Computed values

| formula | space group | system | observed | theory | result |
|---|---|---|---|---|---|
| Fe₂Er₂Ge₂C | C2/m, monoclinic | - | - | r²SCAN | shear modulus 61 GPa; Young's modulus 155 GPa |
| double perovskite MoZnBa₂O₆ | - | - | - | r²SCAN | bulk modulus 142 GPa |
| Mn2Fe3Al3 | Cm | - | - | r²SCAN | density 5.71 g/cm³; energy above competing phases 59 meV/atom; cohesive energy 4.10 eV/atom; states at Fermi level 0.49 per eV per atom |
| YBO₃ (yttrium borate) | Pnma, orthorhombic | - | YBO3 (monoclinic pseudo-vaterite, C2/c): bulk modulus 164 GPa (high-pressure powder XRD) | HSE | Young's modulus in HSE06 114 GPa; shear modulus 42.3 GPa; bulk modulus 126 GPa |
| Mn₅B₆ | Cmmm, orthorhombic | u: 6.0 | - | r2SCAN+Gutzwiller with U = 6 eV | mass enhancement by the Gutzwiller approximation 1.16 |
| GaAuFe₂Te₄ | I4̄2m, tetragonal | - | - | r2SCAN+rVV10 | largest atomic moment 3.23 μB; magnetisation 0.00 T; lead of parallel spins over the best other order -171 meV per magnetic atom |
| TaSc₃N₄ | P6₃/mmc, hexagonal | - | - | r²SCAN | shear modulus 189 GPa; Young's modulus 455 GPa |
| AlZn₂AgS₄ | I4̄2m, tetragonal | - | - | r²SCAN | energy of formation -0.93 eV/atom |
| ordered ScIn₀.₅Al₀.₅ | Fm3̄m, cubic | - | - | r²SCAN | shear modulus 33 GPa; Young's modulus 86 GPa |
| FeAlTiO5 | Cmc21 | - | - | r2SCAN+U | net moment 0.00 μB/atom |
| CaLu2Te4 | P2/m | - | - | G0W0 with spin-orbit coupling | calculated band gap 1.47 eV |
| FeMnYO₅ | Pbam, orthorhombic | - | - | the RPA on the spins' coupling (on r2SCAN+U's orbitals) | lead of parallel spins by the RPA -61 meV per magnetic atom; coupling across one anion by the RPA -15.3 meV |